Calculations on monoclinic WO3 in P21/c with r²SCAN (remark: doubtful: the cell's symmetry or starting geometry may have kept it from a lower structure; without LO-TO splitting) yield a highest zone-center phonon frequency of 1078 cm-1.
Calculations on stannite Cu2ZnGeSe4 in I-42m ((001) plane strained biaxially by +1%) with MACE-MPA-0 (machine-learned potential) (remark: without LO-TO splitting) yield a highest zone-center phonon frequency of 240 cm-1.
Calculations on B8 AlAs (uniaxial [0001] strain of +2%) with HSE (remark: without LO-TO splitting) yield a highest zone-center phonon frequency of 383 cm-1. When unstrained AlAs (zinc blende, F-43m) is measured, the highest zone-centre phonon is 363 cm⁻¹ (Raman).
With GGA-PBEsol, we obtain for ScNi4Ag in F-43m (on the lattice of NdNi4Ag) (remark: without LO-TO splitting) a highest zone-center phonon frequency of 304 cm-1.